Calculated properties

| Formula | Symmetry | System | experimental value | Method | Remark | Result |
|---|---|---|---|---|---|---|
| AgV2Sb3 | No. 115 | with the lattice vectors of AgHf2Sb3 | - | r2SCAN meta-GGA | - | computed band gap E_g 0.0 eV |
| LaSi2NbO8 | No. 119 | - | - | PBE0@PBE | - | computed minimum direct band gap 5.111 eV |
| ZnB4Sn | No. 47 | at a pressure of 16 GPa | - | rev-vdW-DF2 | - | density of electronic states g(E) within roughly 0.2 eV on either side of the Fermi level 0.193 states/eV per atom |
| ordered Ge0.5Si2.5N4 | No. 6 | (001) in-plane biaxial strain of -1.6% | - | DFT (PBEsol) | - | d_max from Si to its first coordination shell 1.756 angstrom; ε_zz (z normal to the (001) plane) 1.189 % |
| Fe3Co2Pt | P-3m1 | on the lattice of Fe3Co2Ni | - | DFT (PBE) | - | net magnetic moment μ 2.0 μ_B/atom |
| Au4InBi | P-6m2 | at 8 GPa | - | DFT (PBEsol) | - | computed band gap E_g 0.0 eV |
| AlSb | F-43m | -0.8% biaxial strain in the (001) plane | - | MACE-MPA-0 (machine-learned potential) | - | E_strain 0.865 meV per atom; mean in-plane normal stress in the tension-positive convention -0.583 GPa |
| MoRu | No. 187 | - | - | r2SCAN+SOC | - | atomic volume 15 Å^3/atom |
| TiMoCu2 | No. 99 | - | - | EAM (force field) | doubtful: it relaxed to a cell whose proportions differ from the given one's by over 8% | atomic volume 15 Å^3/atom |
| wurtzite indium antimonide | - | at a pressure of 0.5 GPa | InSb (P63mc): a = 4.571, c = 7.522 Å (nanostructure, X-ray diffraction); InSb (zincblende, F-43m) at ambient pressure: density 5.8 g/cm³ (300 K) | DFT (PBE) | - | a-axis length 4.660 angstrom; unit cell dimension c 7.667 angstrom; ρ_calc 5.449 g/cm³; mean NN distance 2.858 angstrom |
| TlGaF4 | I-4m2 | - | - | DFT (PBE) | - | bulk modulus B_0 19 GPa |
| Ba2CdTeS6 | No. 87 | - | - | DFT (PBEsol) | - | computed band gap E_g 0.0 eV |
| ordered MoS1.25Se0.75 | No. 8 | - | - | GFN1-xTB (tight binding) | doubtful: it relaxed to a cell whose proportions differ from the given one's by over 8% | computed minimum direct band gap 1.178 eV |
| ordered In0.5Al0.5As0.5Sb0.5 | No. 25 | - | - | PBE+D4 | - | atomic volume 29 Å^3/atom |
| Al3In | I4/mmm | -2% biaxial strain in the (001) plane | - | DFT (PBEsol) | doubtful: the k-mesh, or the interpolation on it, may be too coarse; without LO-TO splitting | maximum zone-center phonon frequency (no LO-TO splitting) 246 cm-1 |
| MoSSe | - | free-standing 2D crystal, in-plane uniaxial ε = -1.5%, ⊥ shortest lattice translation | - | r2SCAN+rVV10 | doubtful | E_vac − E_VBM 6.2 eV |
| tetragonal tungsten(VI) oxide | No. 130 | - | WO3 (P21/c): smallest direct gap 3.5 eV (direct optical gap, photoelectrochemical) | HSE06@PBE | - | computed minimum direct band gap 2.815 eV |
| W2MoO9 | No. 123 | at a pressure of 8 GPa | - | DFT-LDA | - | density of electronic states g(E) within roughly 0.4 eV on either side of the Fermi level 0.219 states/eV per atom |
| magnesium chloride (MgCl2) | No. 136 | - | MgCl2 (R-3m): band gap 9.2 eV | SCAN | - | computed band gap E_g 5.6 eV |
| layered LiTiO2 | R-3m | -1.6% uniaxial strain along [1-100] | - | DFT (PBEsol) | - | mean strain normal to the load axis 0.353 % |
| beta-quartz silica | - | (0001) in-plane biaxial strain of -1% | - | DFT (PBEsol) | - | ε_zz (z normal to the (0001) plane) 1.188 % |
| ordered Sn0.5Ge0.5Se | No. 26 | - | - | MS2 | - | computed minimum direct band gap 1.042 eV |
| SnSi7 | R3m | -2% biaxial strain in the (0001) plane | - | DFT (PBEsol) | - | computed band gap E_g 0.0 eV |
| Pb3C2Ge | No. 119 | - | - | PET-MAD-S 1.6 (machine-learned potential) | - | elastic constant C44 11.93 GPa |